First-principles data

Experimentally, unstrained ZnS (F-43m) has a highest zone-centre phonon of 278 cm⁻¹ (at 16 K, by Raman scattering). With r²SCAN, we obtain for zinc-blende ZnS [F-43m] (+4.5% shear strain between [110] and [001]) (remark: without LO-TO splitting) a highest zone-center phonon frequency of 278 cm-1.

With PBEsol, we obtain for Lu2SiSe [P4/mmm] a lowest optical phonon at the zone centre (negative if imaginary) of 72.48 cm⁻¹, a resistivity from phonons at 300 K (in the basal plane) of 17.33 μΩ cm, a resistivity from phonons at 300 K (along c) of 16.22 μΩ cm, an electron-phonon coupling constant λ of 0.155 and an electrons' mean free path at 300 K of 19.43 nm.

With HSE06+D3(BJ), we obtain for monoclinic Ga1 In3 S1 Se3 [Cm] (at 6 GPa) a computed smallest direct gap of 1.463 eV.

Calculations on rhombohedral Be2 S4 Te1 Zn3 [R3m] with r²SCAN yield a mean electron effective mass of 0.24 m_e.

With HSE03, we obtain for Pb2SiC3 [P3m1] a computed band gap of 0.00 eV.

Calculations on orthorhombic Ca2 Cd1 Se2 Te2 Zn1 [Pmm2] with PBEsol yield a volume of 32.8 Å³/atom.

Experiment gives unstrained SiC (8-layer polytype, P63mc) a volume of 10.34 Å³/atom (diffraction). Calculations on 8H-SiC [P63mc] (+3% uniaxial strain along [1-100]) with PBEsol yield a volume of 10.6 Å³/atom.

Calculations on hexagonal Cs1 P1 Zn1 [P63/mmc] with MACE-MPA-0 (machine-learned potential) (remark: without LO-TO splitting) yield a highest zone-center phonon frequency of 263 cm-1.

With optB88-vdW, we obtain for monoclinic Ga2 Na2 O2 S1 Se1 [Pm] a mean electron effective mass of 0.26 m_e.

With HSE06, we obtain for trigonal F6 Li1 Ru1 [P312] (+1.2% biaxial strain in the (0001) plane) a volume of 12.6 Å³/atom.

With HSE06, we obtain for rhombohedral Cl6 Hg1 Na2 Pb1 [R3] a hole mass (harmonic mean over directions) of 1.276 m_e.

With PBEsol, we obtain for Ba3BeN2O [P4/mmm] a formation energy of -1.27 eV/atom.

Calculations on hexagonal C1 Ge1 [P-6m2] (-1% biaxial strain in the (0001) plane) with CHGNet 0.3.0 (machine-learned potential) yield a lowest optical phonon at the zone centre (negative if imaginary) of 59.42 cm⁻¹.

With r²SCAN, we obtain for cubic Al1 Mo1 Ni1 W1 [F-43m] (on the lattice of TaMoNiAl) a lowest optical phonon at the zone centre (negative if imaginary) of 160.1 cm⁻¹.

Calculations on cubic Sn1 Ta3 [Pm-3n] (-1.5% uniaxial strain along [111], other dimensions held) with LDA yield a density of states within about 0.2 eV of the Fermi level of 1.087 states/eV per atom.

With PBEsol, we obtain for anti-CdI2-type Ti2O [P-3m1] (-1% uniaxial strain along [1-100]) a lowest optical phonon at the zone centre (negative if imaginary) of 162.6 cm⁻¹.

Experiment gives In0.5Ga0.5N (alloy, wurtzite, P63mc) a band gap of 1.75 eV (film, 295 K, optical absorption). Calculations on tetragonal Ga1 In1 N2 [I-42d] (-0.5% biaxial strain in the (001) plane) with r²SCAN0 yield a computed band gap of 2.43 eV.

Calculations on D022 VPt3 [I4/mmm] (+2% biaxial strain in the (100) plane) with LDA yield a computed band gap of 0.00 eV.

With PET-OMat-S (machine-learned potential), we obtain for rhombohedral Ge1 S2 Sr1 [R-3m] a shear modulus (Hill average) of 33.77 GPa, a Young's modulus (Hill average) of 84.03 GPa, an elastic constant C11 of 93.76 GPa, an elastic constant C12 of 27.90 GPa, an elastic constant C13 of 39.60 GPa and an elastic constant C33 of 91.91 GPa.

With r²SCAN, we obtain for rhombohedral Ag2 F6 Rb1 Rh1 [R-3] a lowest optical phonon at the zone centre (negative if imaginary) of 61.01 cm⁻¹, a mean electronic relative permittivity of 2.829, a long-wavelength refractive index (mean over directions) of 1.682 and a birefringence (extraordinary less ordinary index) of -0.016.

With HSE06, we obtain for tetragonal Pd1 Ta3 Zn2 [P4/mmm] a computed band gap of 0.00 eV.

Calculations on orthorhombic C4 Hf1 Nb1 Ti2 [Pmm2] with r²SCAN yield a density of states within about 0.2 eV of the Fermi level of 0.225 states/eV per atom.

With PBEsol, we obtain for monoclinic C1 Hf1 Zr5 [Cm] a bulk modulus of 110 GPa.

Calculations on cubic Al1 Ir2 Nb1 [Fm-3m] with HSE06 yield a lowest optical phonon at the zone centre (negative if imaginary) of -159.9 cm⁻¹.